DFT results

1. PtS2Se2Sn (P-3m1): rev-vdW-DF2 (remark: doubtful: the gap is so narrow that the bands may be inverted) hole mass (harmonic mean over directions) 0.895 m_e
2. H3LiNbO (P-1): DFT-PBE density of states within about 0.4 eV of the Fermi level 0.156 states/eV per atom
3. Al2TaTi (Amm2): SevenNet-l3i5 (machine-learned potential) energy of formation -0.34 eV per atom
4. wurtzite mercuric telluride, (11-20) biaxial strain, ε = -0.75%: PET-MAD-S 1.6+D3(BJ) (machine-learned potential) lowest optical phonon at the zone centre (negative if imaginary) 17.43 cm⁻¹
5. Al2As4BIn (Pm), [100] axis strained by -2.4%, remaining dimensions unchanged: DFT-PBEsol (remark: doubtful) mean electron mass 0.38 electron masses
6. GeCdZn2O4 (Pm): DFT-PBEsol theoretical band gap 1.60 eV
7. β-TiCl3 (P63/mcm), on the lattice of ZrCl3: DFT-PBE net moment 0.05 μB per atom
8. SnPtS4 (P2/m), +1% biaxial strain in the (100) plane: DFT-PBEsol theoretical band gap 0.52 eV
9. AsBiIn3P (Pm): DFT-PBE energy of formation -0.09 eV per atom
10. CdCl2-type nickel(II) chloride, (0001) biaxial strain, ε = -2%: r2SCAN+rVV10 lattice constant a 3.376 Å, lattice constant c 17.32 Å, density 3.777 g/cm³, mean distance to the nearest neighbour 2.369 Å, shortest distance from Ni to its first shell of neighbours 2.369 Å, longest distance from Ni to its first shell of neighbours 2.369 Å [experimental value: unstrained NiCl2 (R-3m): a = 3.483, c = 17.4 Å (diffraction); unstrained NiCl2 (hexagonal, R-3m): density 3.55 g/cm³ (298 K)]
11. hafnium germanate (Pmn2_1): CHGNet 0.3.0 (machine-learned potential) bulk modulus 208 GPa [experimental value: HfGeO4 (I41/a): bulk modulus 242 GPa]
12. AlGa2InO6 (P-3m1), under biaxial strain of +1.5% in the (10-10) plane, other dimensions fixed: DFT-PBE (remark: doubtful) hole mass (harmonic mean over directions) 1.791 m_e
13. Br4Ca4Ge (P-43m): SCAN energy of formation -1.58 eV per atom
14. BiNb2Ge2Sb (P4mm), +0.8% biaxial strain in the (100) plane: PET-MAD-S 1.6 (machine-learned potential) volume 20.0 Å³ per atom
15. AlBrInN (R3m): DFT (LDA) density of states within about 0.2 eV of the Fermi level 0.211 states/eV per atom, mean Fermi velocity 5.356 10⁵ m/s
16. rocksalt titanium monocarbide, uniaxial strain ∥ [001]: +1%: GFN1-xTB (tight binding) lowest optical phonon at the zone centre (negative if imaginary) 350.3 cm⁻¹
17. Cu2CoSnS4 (I-42m): SevenNet-0 (machine-learned potential) volume 19.7 Å³ per atom [experimental value: volume 19.63 Å³/atom (diffraction)]
18. ordered W0.5Mo0.5O3 (I4/mmm), 5 GPa: MACE-MPA-0 (machine-learned potential) volume 14.0 Å³ per atom
19. BiFe2O6Ru (R3), (0001) biaxial strain, ε = +1%: AM05 density of states within about 0.2 eV of the Fermi level 0.524 states/eV per atom, spin polarisation near the Fermi level -82.12 %, largest spin moment on one atom 3.368 μB
20. AlPt (R-3m): DFT-PBEsol lattice constant a 2.895 Å, lattice constant c 12.12 Å, density 12.57 g/cm³, mean distance to the nearest neighbour 2.622 Å [experimental value: AlPt (P213): density 12.8 g/cm³ (X-ray)]
21. GeC (P3m1), -3% biaxial strain in the (0001) plane: DFT (LDA) theoretical band gap 2.08 eV
22. tungsten diselenide, sheet: GFN1-xTB (tight binding) mean electron mass 0.47 electron masses
23. BeFeNi2 (P4/mmm), (001) biaxial strain, ε = +1.5%: DFT-PBEsol net moment 0.80 μB per atom
24. MoNb (Pm-3m), using the TaNb cell parameters: rSCAN density of states within about 0.2 eV of the Fermi level 0.646 states/eV per atom, mean Fermi velocity 7.592 10⁵ m/s